(100)-oriented alpha-cristobalite O2Si surface (space group P41212), 10.1 Å thick film | PW91 | ionization energy 7.8 eV [measured: O2Si (amorphous): ionisation energy 9.4 eV]
K2Ag2SiGeO6 (space group C2) | r2SCAN | maximum zone-centre vibrational frequency of the computational cell 965.1 cm-1
O5Ta2 (space group C2/m) | PBE0@PBE | computed widest band gap in the vicinity of the Fermi level 5.641 eV | computed energy separation between the highest filled and lowest empty states 5.641 eV [measured: O5Ta2 (phase not stated): band gap 4.2 eV (300 K)]
Pd (space group Fm-3m) | PBE | bulk modulus B_0 169 GPa [measured: bulk modulus 180.8 GPa (fcc)]
Ag | LDA | computed electronic band gap 0.0 eV [measured: band gap 0 eV (a metal, no gap)]
(010)-oriented N3Ti2Zr surface (space group Immm), 6.6 Å thick film | PBE | specific surface energy 1.2 J m⁻²
Mn2NiSi (space group I-4m2) | PBEsol (remark: doubtful) | computed electronic band gap 0.0 eV
(100)-oriented HfO4Sn surface (space group Cmmm), 6.8 Å thick film | SevenNet-0+D3(BJ) (machine-learned potential) | specific surface energy 1.1 J m⁻²
PbSSnTe (space group R3m), neutral S-site vacancy (VS), pure-element reservoirs, 28-atom supercell | PET-OMat-S (machine-learned potential) | E_f 1.8 eV
B2 MgAu (space group Pm-3m), (110) surface, 20.8 Å film | PBE+D3 | WF 4.2 eV
O6Sc3Y (space group R3) | HSEsol | computed electronic band gap 6.0 eV
ordered BaGe0.5Si0.5, thin (010)-oriented layer, around 8 Å in thickness, indices relative to the ordered structure's axes | PBE | WF 3.1 eV
Ga2O3 (space group R-3), (11-20) surface, 7.6 Å film | PBE | ionization energy 7.7 eV
Be2TeSe (space group P-4m2) | PBEsol | ρ 4.806 g cm⁻³ | average nearest-neighbor distance 2.296 angstrom | mean Te–neighbor distance (4 nearest neighbors) 2.394 angstrom | mean Se–neighbor distance (4 nearest neighbors) 2.264 angstrom
InP, thin (110)-oriented layer, ca. 8 Å thick | PBE | ionization energy 5.2 eV
(111)-oriented CdPt3 surface (space group Pm-3m), 9.2 Å thick film | r2SCAN | average nearest-neighbor distance 2.783 angstrom | film thickness t from the outermost nuclear positions 7.488 angstrom | shortest nearest-neighbor distance 2.767 angstrom
(110)-oriented Al4Ti surface (space group C2/m), 9.0 Å thick film | LDA | WF 4.2 eV
N2SiZn (space group R3m) | PBE+D3(BJ) | unit-cell edge length a 3.057 angstrom | length of lattice vector c 15.55 angstrom | ρ 4.809 g cm⁻³ | average nearest-neighbor distance 1.779 angstrom | mean Zn–neighbor distance (4 nearest neighbors) 1.977 angstrom
D022 TaPd3 (space group I4/mmm), (100) surface, 5.9 Å film | PBE | WF 4.6 eV
(001)-oriented NbSi6Ta2 surface (space group C222), 19.8 Å thick film | rev-vdW-DF2 | density of electronic states g(E) within roughly 0.2 eV on either side of the Fermi level 0.583 states/eV per atom
MnP2S2Se4Sn, freestanding sheet | HSE06 (remark: doubtful: it includes the strain energy of another functional's geometry) | mixing energy relative to isostructural MnP2SnS6 and MnP2SnSe6 sheets 1.167 meV/atom
W2MoS3Se3 (space group Cm) | r2SCAN+D3(BJ) | E_form -0.8 eV/atom
ordered Hf0.25Zr0.75O2 (space group P1) | MACE-MPA-0+D3(BJ) (machine-learned potential) | bulk modulus B_0 210 GPa
FePd (space group P-6m2) | MEAM (force field) | c44 29.72 GPa | VRH Poisson's ratio 0.381 | v_L (polycrystal) 4.843 km/s | transverse sound velocity v_t of the polycrystalline aggregate 2.125 km/s | Θ_D (elastic) 298.8 K
ZrB2, (11-20) film, about 8 Å thick, with Hf for the outermost Zr | rev-vdW-DF2 | WF 4.6 eV
(110)-oriented ordered Sn0.25Si0.25Ge0.5 surface (space group I-42d), H-capped slab of thickness 6.3 Å | PBE | γ (relative to bulk and molecular H2) 0.327 J m⁻²
Mo2SSe3 (space group Pmn21), sheet, 2 layers | HSEsol (remark: doubtful) | ionization energy 5.9 eV
(010)-oriented MoPt2-type Ni2V surface, 8.9 Å thick film | PBE | WF 4.5 eV
InScNP (space group R3m), (11-20) surface, 3.8 Å film | PBE | electron affinity (EA) 3.5 eV
LuS6V (space group Pm), freestanding sheet, 1-layer slab | PBE+D3(BJ) | computed electronic band gap 0.0 eV
Cl3Cr, freestanding sheet | r2SCAN | largest local magnetic moment (spin contribution) 2.788 μ_B
AlC2V (space group P3m1) | PBE | lowest zone-center optical phonon frequency (negative if imaginary) 124.3 cm-1